DFT results

HSEsol gives NdPO4 (P21/c) (remark: 4f levels left out) a calculated least direct gap of 7.59 eV.
HSE06 with spin-orbit coupling predicts that Cs2ZnSn3Se8 (P212121, No. 19) (r2SCAN+rVV10 optimized structure) has a calculated least direct gap of 1.93 eV. Measurements on it find a band gap of 2.12 eV (orthorhombic).
QSGW gives SnGeS3 (P21/c) (on the r2SCAN+rVV10 structure) a calculated least direct gap of 3.06 eV. Measurements on it find a band gap of 2.23 eV.
r2SCAN0 predicts that pyrite-type MnSe2 has a calculated least direct gap of 3.04 eV.
HSE06+D3 predicts that cubic SrGeO3 has a calculated least direct gap of 3.17 eV. In experiments on SrGeO3 (Pm-3m), the smallest direct gap is 3.5 eV (cubic perovskite).
r2SCANh predicts that Pb7O4(BO3)Br3 (C2/c, No. 15) has a calculated least direct gap of 2.96 eV.
BLYP gives Ba4Ge3S9Cl2 (P63, No. 173) a calculated least direct gap of 2.36 eV. As measured, it has a band gap of 2.91 eV (hexagonal).
HSE06 predicts that KB3O5 (P21/c, No. 14) has a calculated least direct gap of 6.92 eV.
B3LYP predicts that rock-salt KBr (Fm-3m) has a calculated least direct gap of 5.72 eV. In experiments on KBr (Fm-3m), the band gap is 7.4 eV.
G₀W₀@HSE06 gives CsBi3Se5 (Pnma) (on the r2SCAN+rVV10 structure) a calculated least direct gap of 1.89 eV.
r2SCANh predicts that PbVO2(SeO3)F (Pbca, No. 61) (r²SCAN-relaxed geometry) has a calculated least direct gap of 3.78 eV.
HSE06, corrected for spin-orbit coupling predicts that half-Heusler YPtSb has a calculated least direct gap of 0.65 eV. Measurements on it find a band gap of 0.16 eV (high-temperature resistivity).